Calculated properties

Calculations on HfN4NbZr2 in I4/mmm, no. 139 with TM yield a D(E) averaged from about 0.2 eV below to about 0.2 eV above E_F of 0.391 states/eV per atom.
With r²SCAN, we obtain for MoRu4Co in R3 (+1.6% biaxial strain in the (0001) plane) an out-of-plane strain ε_⊥ for the (0001) orientation of -1.124 %.
With r²SCAN, we obtain for ZnGeN2 in I-42d a cell volume per atom of 11.4 A^3/atom. When ZnGeN2 (Pna21) is measured, the volume is 11.40 Å³/atom (diffraction).
Calculations on TaW in Cmme, no. 67 with PET-OMat-S (machine-learned potential) yield an E_f of -0.05 eV atom⁻¹.
Calculations on Cs2F6Ti in P-3m1, no. 164 with HSE06 yield a theoretical E_g of 7.29 eV.
With MACE-MPA-0 (machine-learned potential), we obtain for GeSiTa2Ti2 in P4mm, no. 99 a cell volume per atom of 15.7 A^3/atom.
Calculations on HfTe in P-6m2, no. 187 (pressure: 4 GPa) with r²SCAN yield a lattice parameter along the a axis of 3.694 Å, a length of lattice vector c of 3.830 Å, a ρ of 11.23 g/cm^3, an average nearest-neighbour interatomic distance of 2.866 Å, a minimum first-shell distance around Hf of 2.866 Å and a first-shell Hf bond distance (max.) of 2.866 Å.
Calculations on AuHfTa in P4/nmm, no. 129 with HSE06 yield a D(E) averaged from about 0.2 eV below to about 0.2 eV above E_F of 0.523 states/eV per atom.
Calculations on HfSe3TeZr in P3m1, no. 156 with optPBE-vdW yield a D(E) averaged from about 0.2 eV below to about 0.2 eV above E_F of 0.187 states/eV per atom.
Calculations on Al3InN3P in Pm, no. 6 (biaxially strained by -1.5% in the (001) plane) with r²SCAN yield a lattice parameter along the a axis of 5.497 Å, a b-axis length of 3.315 Å, a length of lattice vector c of 5.902 Å, a ρ of 4.150 g/cm^3, an average nearest-neighbour interatomic distance of 1.958 Å and a minimum first-shell distance around P of 2.244 Å.
Calculations on SrNiBr6 in R-3m with r²SCAN yield a ρ of 4.261 g/cm^3, an average nearest-neighbour interatomic distance of 2.495 Å, a lattice parameter along the a axis of 10.58 Å, a length of lattice vector c of 7.547 Å and a d_avg (Br site to first-shell neighbours) of 2.408 Å.
Calculations on MgPd2Al in P4/mmm with HSE06 yield a cell volume per atom of 15.1 A^3/atom.
With PBEsol+D3(BJ), we obtain for Cd2MgSTe2 in P3m1, no. 156 a CBM effective mass of 0.12 mₑ.
With HSE06, we obtain for BCHf2 in I41/amd, no. 141 (at the lattice parameters of Hf2CN) a D(E) averaged from about 0.2 eV below to about 0.2 eV above E_F of 0.255 states/eV per atom.
With HSE06, we obtain for GdVO4 in P4/nbm (-2% uniaxial strain along [110]) a magnetic moment per atom of 1.17 μB per atom.
Calculations on Al3SbAs2 in I-4m2 with RS-DDH yield a theoretical E_g^dir of 1.730 eV.